Calculated properties

thallium tantalum sulfide Tl3TaS2 (space group P-6m2)
functional: r2SCAN+rVV10, from the optical spectrum
plasma energy of the free electrons: 5.62 eV

LiCd2 (space group Immm)
functional: r2SCAN, from the optical spectrum
plasma energy of the free electrons: 7.60 eV

GaHfNBr (space group Pmmn)
functional: r2SCAN+rVV10, from the optical spectrum
plasma energy of the free electrons: 4.80 eV

rubidium barium oxide RbBa3O2 (space group Cmcm)
functional: r2SCAN, from the optical spectrum
plasma energy of the free electrons: 1.48 eV

MgZr3CN3 (space group Pm-3m)
functional: r2SCAN, from the optical spectrum
plasma energy of the free electrons: 4.57 eV

iridium telluride IrTe2 (space group P-3m1)
functional: r2SCAN, from the optical spectrum
plasma energy of the free electrons: 5.18 eV
experiment: plasma energy = 4.84 eV (single crystal, in the basal plane, 300 K, reflectance)

lutetium zirconium titanium nitride Lu5Zr2TiN8 (space group R-3m)
functional: r2SCAN, from the optical spectrum
plasma energy of the free electrons: 4.44 eV

barium strontium bismuth fluoride BaSr2BiF4 (space group P4/mmm)
functional: r2SCAN, from the optical spectrum
plasma energy of the free electrons: 3.45 eV

La8Pt3Te5 (space group R-3m)
functional: r2SCAN, from the optical spectrum
plasma energy of the free electrons: 1.62 eV

Y9Sn4S10 (space group Cmmm)
functional: r2SCAN, from the optical spectrum
plasma energy of the free electrons: 4.03 eV

K6ThB48 (space group Pm-3m)
functional: r2SCAN, from the optical spectrum
plasma energy of the free electrons: 3.82 eV

scandium carbide Sc2C3 (space group I-43d)
functional: r2SCAN, from the optical spectrum
plasma energy of the free electrons: 1.50 eV

Ti4ON4 (space group I4/m), wavelength: 555, thickness: 200
functional: PBEsol, from the optical spectrum
plasma energy of the free electrons: 4.58 eV

Li3MgHf8Zr4N16 (space group C2/m)
functional: r2SCAN, from the optical spectrum
plasma energy of the free electrons: 5.42 eV

BaBiF (space group P4/nmm)
functional: r2SCAN+rVV10, from the optical spectrum
plasma energy of the free electrons: 5.74 eV

Ti7O9N2 (space group C2/m)
functional: r2SCAN, from the optical spectrum
plasma energy of the free electrons: 2.93 eV

Ca3Mg2Hg3 intermetallic (space group P63/mcm)
functional: r2SCAN, from the optical spectrum
plasma energy of the free electrons: 3.37 eV

gold aluminum nitride Au2Al7N7 (space group P3m1)
functional: r2SCAN, from the optical spectrum
plasma energy of the free electrons: 2.33 eV

KMg2SbP (space group P4/nmm)
functional: r2SCAN, from the optical spectrum
plasma energy of the free electrons: 4.62 eV

Na4Li2GeSbS2 (space group I4/mmm), wavelength: 633, thickness: 10
functional: r2SCAN, from the optical spectrum
plasma energy of the free electrons: 4.72 eV

SrAg6Al4Ge2O12 (space group C2/m)
functional: r2SCAN, from the optical spectrum
plasma energy of the free electrons: 3.66 eV

Sc4SbSeBr4 (space group P-3m1)
functional: r2SCAN, from the optical spectrum
plasma energy of the free electrons: 2.78 eV

KCu3Au2 intermetallic (space group P6/mmm)
functional: r2SCAN, from the optical spectrum
plasma energy of the free electrons: 5.06 eV

lithium germanide Li3Ge (space group P63/mcm)
functional: r2SCAN, from the optical spectrum
plasma energy of the free electrons: 4.69 eV

MgPtSn (space group F-43m)
functional: r2SCAN, from the optical spectrum
plasma energy of the free electrons: 7.36 eV

Co3GeSi5 (space group Imm2)
functional: r2SCAN, from the optical spectrum
plasma energy of the free electrons: 6.19 eV

Li15Mg9Pd11AgSn12 (space group P3m1)
functional: r2SCAN+rVV10, from the optical spectrum
plasma energy of the free electrons: 5.14 eV

Mg2Pd2GeTe (space group P-4m2)
functional: r2SCAN+rVV10, from the optical spectrum
plasma energy of the free electrons: 4.93 eV

lithium copper sulfide Li2Cu5S5 (space group R-3m)
functional: r2SCAN, from the optical spectrum
plasma energy of the free electrons: 2.71 eV

Li4MgZn12Al12 (space group I-43m)
functional: r2SCAN, from the optical spectrum
plasma energy of the free electrons: 4.04 eV

PdCu4Cd4In intermetallic (space group R3m)
functional: r2SCAN, from the optical spectrum
plasma energy of the free electrons: 8.37 eV

tantalum nitride Ta3N4 (space group I4/mmm)
functional: r2SCAN+rVV10, from the optical spectrum
plasma energy of the free electrons: 6.87 eV